Calculated properties

With HISS+SOC, we obtain for the (11-20) surface of Mg2STe [R3m] (6.4 Å film) a calculated band-gap energy of 3.41 eV.
Calculations on InCuLu [P-62m] with DFT-HSE06 yield a calculated band-gap energy of 0.00 eV.
With DFT-HSE06, we obtain for a Mo5W2(101) slab [I4/mmm] (9.3 Å film) a calculated band-gap energy of 0.00 eV.
Calculations on Sc3Se2S2 [P-1] with DFT-PBEsol yield a calculated band-gap energy of 0.00 eV.
Calculations on MgCdCu3Ga [P63mc] with optB86b-vdW yield a calculated band-gap energy of 0.00 eV.
Calculations on TlKS [P21/m] with vdW-DF3-opt1 yield a calculated band-gap energy of 1.49 eV.
With r2SCAN+SOC, we obtain for an Al2AuBaGe(100) slab [I4mm] (13.3 Å film) a calculated band-gap energy of 0.00 eV.
With evGW0@r2SCAN, we obtain for a Li2O(110) slab [Fm-3m] (8.1 Å film) (remark: doubtful) a calculated band-gap energy of 6.56 eV. Experimentally, bulk Li2O (Fm-3m) has a band gap of 8.0 eV.
With DFT-r2SCAN, we obtain for an InAgAu2Sb(11-20) slab [P3m1] (4.3 Å film) a calculated band-gap energy of 0.00 eV.
Calculations on WNi2Si3 [Pmc21] with DFT-PBEsol yield a calculated band-gap energy of 0.00 eV.
Calculations on a BiVO3(100) slab [Pnma] (5.6 Å film) with HSE12 yield a calculated band-gap energy of 1.21 eV.
With optB88-vdW, we obtain for an Al4MgSr(10-10) slab [P6/mmm] (12.0 Å film) a calculated band-gap energy of 0.00 eV.
Calculations on SnNi2O4 [Fd-3m] with rSCAN yield a calculated band-gap energy of 0.66 eV.
With CAM-B3LYP, we obtain for Al3Co3VNb2Li3 [Cc] a calculated band-gap energy of 3.07 eV.
With N12, we obtain for PbSnSSe [C2/m] (remark: doubtful: the cell's symmetry or starting geometry may have kept it from a lower structure) a calculated band-gap energy of 0.00 eV.
Calculations on a MnAgSe2(11-20) slab [R3m] (3.7 Å film) with DFT-r2SCAN (remark: not the ground state) yield a calculated band-gap energy of 0.00 eV.